Computed values

formula & symmetry & system & method & volume [Å³/atom] & experiment \\
\hline
BaCuPS$_{4}$ & No. 82 & - & r2SCAN & 26.2 & - \\
Ta$_{2}$MoO$_{6}$ & No. 162 & - & vdW-DF2 & 12.6 & - \\
CsLiHgF$_{6}$ & No. 163 & - & r2SCAN & 18.6 & - \\
Ta$_{3}$W$_{13}$ & No. 38 & under an applied pressure of 10 GPa & PBEsol & 15.5 & - \\
Zr$_{4}$CrFe$_{3}$ & No. 123 & - & PBEsol & 15.6 & - \\
W$_{2}$Co$_{2}$NiRh & No. 5 & +1.6% equibiaxial strain in (001) & r2SCAN & 12.9 & - \\
Ta6AlGa & P-4m2 & - & SevenNet-0 (machine-learned potential) & 17.6 & - \\
Mn$_{2}$IrN & No. 187 & - & PBEsol & 9.9 & - \\
ZnCdHg$_{4}$S$_{2}$Se$_{4}$ & No. 8 & - & PET-MAD-S 1.6 (machine-learned potential) & 27.1 & - \\
rutile SnO$_{2}$ & - & - & r2SCAN+rVV10 & 12.0 & volume 11.92 Å³/atom (diffraction) \\
In$_{3}$Al$_{2}$P$_{3}$Sb$_{2}$ & No. 44 & - & PBEsol & 26.6 & - \\
LuPdAl & No. 62 & uniaxially strained by -1.5% along [001] & PBEsol & 18.4 & - \\
C$_{4}$H$_{4}$TlI$_{3}$N$_{2}$ & No. 2 & under an applied pressure of 4 GPa & r2SCAN+D3(BJ) & 16.4 & - \\
MoPt3Cu2 & P4/mmm & +1% biaxial strain in the (001) plane & PET-OMAD-S (machine-learned potential) & 13.9 & - \\
HfCo5 & F-43m & - & mBEEF & 12.4 & - \\
beta-cristobalite SiO$_{2}$ & No. 122 & +2.4% equibiaxial strain in (100) & non-SCC DFTB (tight binding) & 14.8 & unstrained SiO2 (P3121): volume 12.58 Å³/atom (diffraction) \\